formula  space group  case  theory  remark  result  experiment
MoNbCN  R3m  -  SevenNet-l3i5 (machine-learned potential)  -  wavenumber of the lowest-lying optical phonon at the Brillouin zone centre (negative if imaginary) -119.0 cm⁻¹  -
TaSTe  R3m, #160  -  PBE+D3(BJ)  -  electronic density of states near the Fermi level (within about 0.2 eV) 0.970 states/eV per atom; mean magnitude of the group velocity on the Fermi surface 2.186 10⁵ m/s  -
HfGeSi2O8  Pmmm, #47  at p = 10 GPa  r²SCAN  -  calculated VBM–CBM gap 2.5 eV  -
CrTi3HfN5  I4mm, #107  -  DFT-LDA  -  electronic density of states near the Fermi level (within about 0.2 eV) 0.368 states/eV per atom; spin polarisation near the Fermi level -11.36 %; maximum site-projected spin moment 2.305 Bohr magnetons  -
B2 ruthenium aluminide  Pm-3m, #221  at p = 5 GPa  RPBE  -  V/N 13 Å^3/atom  RuAl (Pm-3m) at ambient pressure: volume 13.39 Å³/atom (diffraction)
delta-titanium hydride  Fm-3m, #225  uniaxial [111] strain of +2.4%, laterally clamped  DFT-LDA  -  electronic density of states near the Fermi level (within about 0.2 eV) 0.566 states/eV per atom; mean magnitude of the group velocity on the Fermi surface 1.836 10⁵ m/s; elastic strain energy 1.575 meV atom⁻¹; σ (uniaxial, tension positive) 3.515 GPa  -
InGaAlSb3  P3m1  -  rSCAN  -  enthalpy of formation -0.2 eV atom⁻¹  -
La2FeCoO6  P-1  -  MACE-MPA-0 (machine-learned potential)  without LO-TO splitting  highest-frequency Γ mode without LO–TO splitting 411 cm⁻¹  -
Sn7ZnO8  Pmm2, #25  (001)-plane biaxial strain: -1.5%  PBE+D3(BJ)  -  V/N 17 Å^3/atom  -
HfNb4C5  R-3m, #166  (0001)-plane biaxial strain: -1.2%  GGA-PBE  doubtful  electronic density of states near the Fermi level (within about 0.2 eV) 0.276 states/eV per atom  -
Li2AsPS6  Cm  +3% biaxial strain in the (100) plane  GGA-PBE  -  V/N 24 Å^3/atom  -
Pd3Au5  P4mm  -  GGA-PBE  -  V/N 17 Å^3/atom  -
AuAgHg2  Fm-3m, #225  in the unit cell of AuAgGa2  GGA-PBE  without LO-TO splitting  highest-frequency Γ mode without LO–TO splitting 131 cm⁻¹  -
Sc2AlN3  R3  -  PET-OMat-S (machine-learned potential)  -  V/N 13 Å^3/atom  -
Sr2NiWO6 (strontium nickel tungstate)  P4/mcc, #124  -  GGA-PBEsol  not the ground state  net magnetization 0.1 Bohr magnetons per atom  -
Mo3ReS8  P-6m2, #187  -  GGA-PBE  -  electronic density of states near the Fermi level (within about 0.4 eV) 0.256 states/eV per atom  -
TiZn2  Fd-3m  started as R32  GGA-PBEsol  -  enthalpy of formation -0.2 eV atom⁻¹  -
Cd3Zn3P4  P-43m  -  PET-OMat-S (machine-learned potential)  -  V/N 22 Å^3/atom  -
Co3NiGeSi3  Pm, #6  -  DFT-LDA  -  electronic density of states near the Fermi level (within about 0.2 eV) 0.397 states/eV per atom  -
NbGe3O8  R-3m  at 2.5 GPa  GGA-PBEsol  doubtful: the average over energy may be far from the value at the Fermi level itself, and can even change the other way  electronic density of states near the Fermi level (within about 0.4 eV) 0.199 states/eV per atom  -
MoCrS2Se2  P3m1  +1.2% biaxial strain in the (0001) plane  SCAN  -  calculated VBM–CBM gap 0.0 eV  -
ε-FeSi  P213  -  WC  -  calculated minimum direct energy gap 0.169 eV  smallest direct gap 0.08 eV (single crystal, 4.2 K, infrared reflectivity and THz spectroscopy)
Rb2MnF6  Fm-3m  +1.6% biaxial strain in the (111) plane, other dimensions held  PET-OMat-S+D3(BJ) (machine-learned potential)  -  elastic strain energy 1.115 meV atom⁻¹; average in-plane stress (σxx + σyy)/2 (tensile > 0) 0.613 GPa  -
AlB3N3P  Pmm2  -  r2SCAN+D3(BJ)  -  conduction-band effective mass 0.56 m_e  -